With GGA-PBEsol, we obtain for MoPt3Cu2 (space group #123) a B0 of 244 GPa.
Calculations on Ba2GaSi3 (space group Pmm2) with HISS+SOC yield a calculated electronic band gap of 0.0 eV.
Calculations on PbCd3Se2Te2 (space group #38) with RS-DDH yield a calculated electronic band gap of 1.6 eV.
With TM, we obtain for CrRh2Sn (space group #139) (+2% uniaxial strain along [110], other dimensions held) a N(E) within ~0.4 eV of EF of 0.554 states/eV per atom and a maximum site-projected spin moment of 2.909 μ_B.
Calculations on CuHg2GaS4 (space group I-4) with HISS yield a CBM effective mass of 0.15 m_0.
With GGA-PBEsol, we obtain for Na2PdPtP2S8 (space group #69) an isotropic aggregate VP of 3.421 km/s, a polycrystalline transverse sound velocity of 1.939 km/s and a Debye temperature ΘD from the average sound velocity of 225.3 K.
With PET-MAD-S 1.6 (machine-learned potential), we obtain for ordered Rb0.5Na0.5MgP (space group #99) an enthalpy of formation of -0.8 eV atom⁻¹.
With HSE, we obtain for Ba3Mg2CdO6 (space group #5) a highest Γ-point phonon frequency of the simulation cell of 621.1 cm-1 and a ΔH_mix relative to BaMgO2 (P3121) and BaCdO2 (P3121) of 2.356 meV/atom.
With PET-OMat-S (machine-learned potential), we obtain for Au6InSn (space group #225) a single-crystal elastic constant C11 of 99.39 GPa, a single-crystal elastic constant C12 of 89.75 GPa and a single-crystal elastic constant C44 of -8.16 GPa.
With MACE-MPA-0 (machine-learned potential), we obtain for TaNiAl (space group #187) a lowest optical phonon frequency at Γ (imaginary shown as negative) of 83.81 cm-1.
With GGA-PBEsol, we obtain for Zr2Nb2CN (space group #156) an enthalpy of formation of -0.9 eV atom⁻¹.
With SOGGA11, we obtain for Nb5Hf (space group #12) (-1.5% uniaxial strain along [100]) a N(E) within ~0.2 eV of EF of 1.457 states/eV per atom.
Calculations on ordered Al2Sb0.5As0.5Bi (space group #82) (on the lattice of Ga4SbAsBi2) with MACE-MPA-0 (machine-learned potential) (remark: without LO-TO splitting) yield a highest-frequency Γ mode without LO–TO splitting of 288 cm-1.
With MACE-MPA-0 (machine-learned potential), we obtain for B2AsN (space group P-4m2) (+0.5% biaxial strain in the (001) plane) (remark: doubtful: it relaxed to a cell whose proportions differ from the given one's by over 8%) an energy difference ΔE with respect to the unstrained lattice of 0.351 meV/atom and an average of the two in-plane principal stresses (tension taken as positive) of 1.189 GPa.
Calculations on Nb2S (space group #129) with BEEF-vdW (remark: without LO-TO splitting) yield a highest-frequency Γ mode without LO–TO splitting of 301 cm-1.
With PET-OMat-S (machine-learned potential), we obtain for CuAl (space group #191) an enthalpy of formation of -0.1 eV atom⁻¹. In experiments on CuAl (C2/m), the formation enthalpy is -9.8 kcal/mol (298 K).
Calculations on cubic BaFeO3 (at 3 GPa) with rSCAN yield a total magnetic moment per atom of 0.8 μB/atom. Measurements on BaFeO3 (cubic perovskite, Pm-3m) at ambient pressure find a saturation moment per atom of 0.7 μB (powder, in a saturating field, magnetisation).
With DFT-LDA, we obtain for Ti2AlN (space group #194) (+2% uniaxial strain along [1-100], other dimensions held) a N(E) within ~0.2 eV of EF of 0.458 states/eV per atom, an energy difference ΔE with respect to the unstrained lattice of 5.188 meV/atom and an applied uniaxial stress (σ > 0 for tension) of 6.509 GPa.
Calculations on Ti2GaGe3 (space group #38) (+2.4% biaxial strain in the (001) plane) with PET-OMAD-S (machine-learned potential) yield a lowest optical phonon frequency at Γ (imaginary shown as negative) of 89.20 cm-1.
Calculations on CaLiYIn (space group #216) (on the lattice of CaLiScIn) with HSE12s+SOC yield a calculated electronic band gap of 0.0 eV.
Calculations on Pt5Sn (space group #2) with DFT-LDA yield a calculated electronic band gap of 0.0 eV.
Calculations on ordered In0.75Ga0.25Se0.25S0.75 (space group #6) (-3% biaxial strain in the (001) plane, other dimensions held) with HSE yield an average nearest-neighbor distance of 2.466 Å, a shortest Ga–neighbor distance in the first coordination shell of 2.328 Å and a distance from Ga to its farthest first-shell neighbor of 2.670 Å.
With r²SCAN, we obtain for FrRb2TaO4 (space group #121) a V/N of 24 Å^3/atom.
Calculations on KRb3Pt2H4 (space group P-4m2) (-0.8% uniaxial strain along [100]) with ωB97X yield a calculated electronic band gap of 6.8 eV.